Simulation summary

When valence-band holes in AgRh(SO4)2 (space group C2/m, #12) is calculated with r²SCAN+SOC, the Seebeck coefficient at 600 K and a carrier concentration of 1e+18 cm⁻³ is 752 uV/K, the Seebeck coefficient at 600 K and a carrier concentration of 1e+19 cm⁻³ is 554 uV/K, the Seebeck coefficient at 600 K and a carrier concentration of 1e+20 cm⁻³ is 355 uV/K and the Seebeck coefficient at 600 K and a carrier concentration of 1e+21 cm⁻³ is 158 uV/K.
When epsilon-ZrH2 (space group I4/mmm) is calculated with DFT-r2SCAN, the unscreened plasma frequency is 3.7 eV, the rms electron speed at EF is 0.53 ×10⁶ m/s, the DOS at EF summed over both spin channels is 0.18 per eV per atom, the electron-phonon coupling strength is 0.22, the transport electron-phonon coupling constant is 0.23 and the λtr-weighted median phonon energy is 18 meV.
We ran r²SCAN+SOC on Ag2InF5 (space group Cmcm) (remark: The undoped crystal's own electrons and holes change the coefficient by 10 μV/K or more up to 10¹⁸ per cm³ at 900 K, and the second set's often at heavier doping and lower temperature too. Those values hang on the gap, and on giving electrons and holes the same relaxation time. r2SCAN usually makes a gap too narrow. HSE06 gives these bands a gap of 2.94 eV; The holes are so heavy that they may hop rather than move in bands, which the calculation assumes) and found that its intrinsic a-axis thermopower at 900 K is -836 uV/K, its Seebeck coefficient along b at zero doping and T = 900 K is -874 uV/K and its undoped c-axis Seebeck coefficient at 900 K is -628 uV/K.
We ran HSE06+SOC on conduction-band electrons in TeSe4 (space group Cc, #9) and found that its Seebeck coefficient at 300 K and a carrier concentration of 1e+18 cm⁻³ is -620 uV/K, its Seebeck coefficient at 300 K and a carrier concentration of 1e+19 cm⁻³ is -422 uV/K, its Seebeck coefficient at 300 K and a carrier concentration of 1e+20 cm⁻³ is -228 uV/K and its Seebeck coefficient at 300 K and a carrier concentration of 1e+21 cm⁻³ is -65 uV/K.
When rock-salt CdS (space group Fm-3m, #225) is calculated with DFT-r2SCAN, the slope of Eg(T) at 300 K from lattice expansion alone is -0.01 meV/K, the thermal-expansion term of the zero-point band-gap renormalisation is 0.00 meV and the implicit (lattice dilation) shift of Eg at 300 K from its static-lattice value is 0.00 meV.
We ran r²SCAN+U on CaMnO3 (space group R-3, #148) and found that its mean phonon frequency ⟨ω⟩ for Ca atoms is 234 cm^-1, its mean phonon frequency ⟨ω⟩ for Mn atoms is 332 cm^-1 and its mean phonon frequency ⟨ω⟩ for O atoms is 443 cm^-1.
We ran HSE06+SOC on electrons in Bi2Te2O7 (space group C2/m) and found that its (PF/τ)_max (300 K) is 15 ×10¹⁰ W/(m K² s), its (PF/τ)_max (600 K) is 33 ×10¹⁰ W/(m K² s) and its (PF/τ)_max (900 K) is 46 ×10¹⁰ W/(m K² s).
When cuprite (Cu2O) is calculated with DFT-r2SCAN, the slope of Eg(T) at T = 300 K is -0.26 meV/K, the band gap ZPR is -63 meV, the band-gap renormalisation ΔEg at T = 300 K is -122 meV, the change in band gap from 0 to 300 K is -59 meV and the Tr(ε∞)/3 is 8.30. In experiments on it, the electronic permittivity is 6.46.